MgZn2O3 (C2/m, monoclinic) by HSE => calculated widest gap near the Fermi level 3.421 eV, calculated gap between filled and empty levels 3.421 eV [experimental value: MgZn2O3 (alloy, P63mc): band gap 3.99 eV (film, optical transmission)]
ordered In0.8Al0.2P (Cm, monoclinic), neutral vacant P site (site 1 of 5), 30-atom cell by r²SCAN (remark: doubtful: the moment doesn't fit the electron count, so bands are partly filled on this k-mesh) => calculated widest gap near the Fermi level 0.239 eV, calculated gap between filled and empty levels 0.000 eV [experimental value: In0.8Al0.2P (P63mc): band gap 1.8 eV (nanostructure, 300 K, broad cathodoluminescence peak assigned to the shell)]
ordered Ge0.5Si0.5O2 (I4_1md, tetragonal), neutral Si on the Ge site, 48-atom cell by HSE06@PBE => calculated widest gap near the Fermi level 5.022 eV, calculated gap between filled and empty levels 5.022 eV
La2FeAlO6 (R-3, rhombohedral), Si atom occupying an Al lattice site, 1 in 4 by PBEsol+U (remark: doubtful) => calculated widest gap near the Fermi level 1.341 eV
Ga3AlAs4 (Pmm2), neutral As-on-Ga antisite (site 1 of 2), 32-atom cell by HSE06@PBE => calculated widest gap near the Fermi level 0.584 eV, calculated gap between filled and empty levels 0.584 eV [experimental value: Ga0.75Al0.25As (alloy, F-43m): band gap 1.81 eV (film, 300 K, direct, reflectivity)]
KRbSn2O3 (R-3m, rhombohedral), In atom occupying a Sn lattice site, 1 in 8 by PBEsol+D3 => calculated widest gap near the Fermi level 0.796 eV, calculated gap between filled and empty levels 0.000 eV
Li2TaNbO6 (R3) by AM05 => calculated widest gap near the Fermi level 3.484 eV, calculated gap between filled and empty levels 3.484 eV
Li3NbS4 (P-43m), Cl substituting for S, 1 in 16 by revPBE => calculated widest gap near the Fermi level 2.642 eV, calculated gap between filled and empty levels 0.000 eV
Sn2SO3 (R-3m) by HSE06@PBE => calculated widest gap near the Fermi level 3.040 eV, calculated gap between filled and empty levels 3.040 eV
Ga2Al3As4Sb (Cm), Si substituting for Ga (next to 1 As and 3 Sb), 1 in 6 by GGA-PBEsol => calculated widest gap near the Fermi level 0.431 eV, calculated gap between filled and empty levels 0.000 eV
sodium germanate (Na2GeO3) (Cmc2_1, orthorhombic), Sb atom occupying a Ge lattice site, 1 in 6 by HSE06@PBE => calculated widest gap near the Fermi level 2.583 eV, calculated gap between filled and empty levels 1.186 eV, net spin moment of the cell 1 μB, largest spin moment on one atom 0.152 μB
Li16Nb2N8O (R-3), neutral Li vacancy (next to 6 Li, 3 N and 1 O), 27-atom cell by GGA-PBE (remark: doubtful) => calculated widest gap near the Fermi level 3.584 eV
Al6PAs2Sb3 (P3m1), Si substituting for Sb (site 3 of 3), 1 in 12 by GGA-PBE (remark: doubtful: the moment doesn't fit the electron count, so bands are partly filled on this k-mesh) => calculated widest gap near the Fermi level 0.365 eV, calculated gap between filled and empty levels 0.000 eV
silicon carbide (SiC) (P3m1, trigonal), Sb atom occupying a Si lattice site (site 3 of 5), 1 in 20 by GGA-PBEsol => calculated widest gap near the Fermi level 1.660 eV, calculated gap between filled and empty levels 0.000 eV [experimental value: undoped SiC (2H, P63mc): band gap 3.33 eV (indirect, exciton gap)]
tetragonal zirconium dioxide, Hf atom occupying a Zr lattice site, 1 in 8 by HSE06@PBE => calculated widest gap near the Fermi level 6.131 eV, calculated gap between filled and empty levels 6.131 eV [experimental value: undoped ZrO2 (tetragonal, P42/nmc): band gap 5.8 eV]
SnSiO4 (Cmmm) by PBE0+D3(BJ) => calculated widest gap near the Fermi level 4.784 eV, calculated gap between filled and empty levels 4.784 eV
rutile SnO2 (P42/mnm), Cl substituting for O, 1 in 32 by r²SCAN+D3(BJ)-ATM => calculated widest gap near the Fermi level 1.477 eV, calculated gap between filled and empty levels 0.000 eV [experimental value: undoped SnO2 (P42/mnm): band gap 3.6 eV (bulk)]
ordered WS0.25Se1.75 (P3m1, trigonal) by SCAN => calculated widest gap near the Fermi level 0.898 eV, calculated gap between filled and empty levels 0.898 eV
antifluorite potassium telluride by HSE => calculated widest gap near the Fermi level 2.955 eV, calculated gap between filled and empty levels 2.955 eV
GeSi2O6 (C2, monoclinic), N atom occupying an O lattice site (site 1 of 3), 16.7% N by LDA => calculated widest gap near the Fermi level 3.154 eV, calculated gap between filled and empty levels 0.270 eV
YSeH (P-6m2, hexagonal), Zr atom occupying an Y lattice site, under +0.5% of biaxial strain in the (0001) plane (on the ordered crystal's own axes), 1 in 8 by GGA-PBE => calculated widest gap near the Fermi level 1.276 eV, calculated gap between filled and empty levels 0.000 eV
ordered ZnS0.5Se0.5 (R3m, rhombohedral) by LDA => calculated widest gap near the Fermi level 1.302 eV, calculated gap between filled and empty levels 1.302 eV
nickel thiophosphate (NiPS3) (C2/m, monoclinic) by rVV10 => calculated widest gap near the Fermi level 0.634 eV, calculated gap between filled and empty levels 0.634 eV [experimental value: optical gap 1.8 eV (roughly, the onset of absorption above weak d–d peaks, between 10 and 400 K, by spectroscopic ellipsometry, on a single crystal)]
Mo3S4SeTe (Cm, monoclinic) by HSE06@PBE => calculated widest gap near the Fermi level 1.290 eV, calculated gap between filled and empty levels 1.290 eV